Simulation summary

- AuCsClF₂ (C2/m): PBEsol+D3(BJ) (remark: doubtful) hole mass (harmonic mean over directions) 2.343 m_e
- NaRbSb₂S₄ (C2): HSE (remark: without LO-TO splitting) top optical phonon 347 cm-1
- potassium lead bismuth antimonide (K₄Pb₂Bi₃Sb) (Cm): HSE energy of mixing from K2PbSb2 and K2PbBi2 in the Ibam structure 0.613 meV/atom
- AcMgGeBr (R3̄m), at 1.5 GPa: r2SCAN+D3(BJ)-ATM volume 29 Å³/atom
- Al3NO3 (R-3m): GGA-PBEsol calculated band gap 4.1 eV
- YScAl2N4 (C2/m): PET-OMat-S+D3(BJ) (machine-learned potential) energy of formation -1.6 eV/atom
- NaLiSe (F-43m): GGA-PBEsol mean electron mass 0.25 m_e
- zincblende ZnTe, [111] axis strained uniaxially by +0.8%: HSE calculated band gap 2.2 eV; vs expt.: unstrained ZnTe (F-43m): band gap 2.29 eV (298 K)